Computed values

According to HSE06@PBE, SnSi3O8 (space group Cmmm) (lattice fixed to that of SnGe3O8) has a calculated band gap E_g of 3.26 eV.
At the PET-OMat-S (machine-learned potential) level, K2CrAgBr6 (space group Fm-3m) shows a longitudinal wave speed c_L in a polycrystal of 3.070 km s⁻¹, a S-wave velocity of the polycrystalline material of 1.508 km s⁻¹ and a Debye temperature from elastic wave velocities of 161.1 K.
According to RPBE, Co2Pd2GeSi3 (space group Pm) has a D(E) averaged from about 0.2 eV below to about 0.2 eV above E_F of 0.349 states/eV per atom.
At the rev-vdW-DF2 level, AlBN2 (space group Pm) ((001) biaxial strain, ε = +1.2%) shows a cell parameter a of 3.171 angstrom, a lattice parameter b of 2.828 angstrom, a unit-cell parameter c of 4.417 angstrom, a density ρ of 2.818 g/cc, a mean NN distance of 1.541 angstrom and a shortest B–neighbor distance in the first coordination shell of 1.376 angstrom.
At the rVV10 level, ZrSn3Se8 (space group P-3m1) (remark: doubtful: the gap is so narrow that the bands may be inverted) shows a hole effective mass (harmonic mean over directions) of 0.453 m_0.
At the DFT-PBE level, InAlO3 (space group R32) ((10-10) biaxial strain, ε = -3.6%) shows a calculated smallest valence-to-conduction band gap at the same k-point of 2.745 eV.
According to DFT (LDA), 1T-WS2 (remark: doubtful: it includes the strain energy of another functional's geometry) has an enthalpy of formation of -0.72 eV per atom. Experiment gives WS2 (hexagonal, P63/mmc) a formation enthalpy of -259.4 kJ/mol (298 K).
According to DFT-PBEsol, Hg5Zn3S4Se4 (space group Cm) has a volume per atom of 24.7 A^3/atom.
According to DFT-PBEsol, TaMo (space group Cmmm) ((001) biaxial strain, ε = +0.8%) has a volume per atom of 16.5 A^3/atom.
According to DFT-PBE, rhombohedral GaLaO3 (space group R-3c) has a density ρ of 7.006 g/cc, a mean NN distance of 2.086 angstrom, a cell parameter a of 5.595 angstrom, a unit-cell parameter c of 13.46 angstrom and an average distance from the La site to its 3 nearest neighbors of 2.412 angstrom. In experiments on it, a = 5.579, c = 13.54 Å (high-temperature, LaAlO3 type, high-temperature phase, hexagonal axes). In experiments on GaLaO3 (perovskite, Pnma), the density is 7.208 g/cm³ (from unit-cell volume).
According to revPBE+D3(BJ)-ATM, ScInN2 (space group P3m1) (-3% biaxial strain in the (0001) plane, other dimensions held) has a ΔE vs. the undeformed cell of 29.87 meV per atom and a mean in-plane stress σ_∥ (positive = tensile) of -11.41 GPa.
At the SevenNet-l3i5 (machine-learned potential) level, CuBiS2 (space group P3m1) shows an enthalpy of formation of -0.13 eV per atom. Measurements on CuBiS2 (Pnma) find a formation enthalpy of -138.2 kJ/mol (298 K, EMF).
At the DFT-PBE level, Pt2Ni2GeSi3 (space group Pm) (+2% biaxial strain in the (010) plane) shows a D(E) averaged from about 0.2 eV below to about 0.2 eV above E_F of 0.367 states/eV per atom, a ΔE vs. the undeformed cell of 6.299 meV per atom and a mean in-plane stress σ_∥ (positive = tensile) of 3.597 GPa.
According to DFT (LDA), Al5InSb6 (space group P31m) ((0001) biaxial strain, ε = -2%) has a calculated smallest valence-to-conduction band gap at the same k-point of 1.107 eV.
According to DFT-PBEsol, FeCoNi (space group Imm2) (under uniaxial strain of -2% in the [100] direction) has a net magnetization of 1.56 μ_B/atom. When unstrained Fe0.3333Co0.3333Ni0.3333 (alloy, Fm-3m) is measured, the saturation moment per atom is 1.7 μB (5 K, SQUID magnetometry).
At the HSE06@PBE level, AlAsO4 (space group P3121) (on the lattice of AlPO4) shows a calculated smallest valence-to-conduction band gap at the same k-point of 6.359 eV.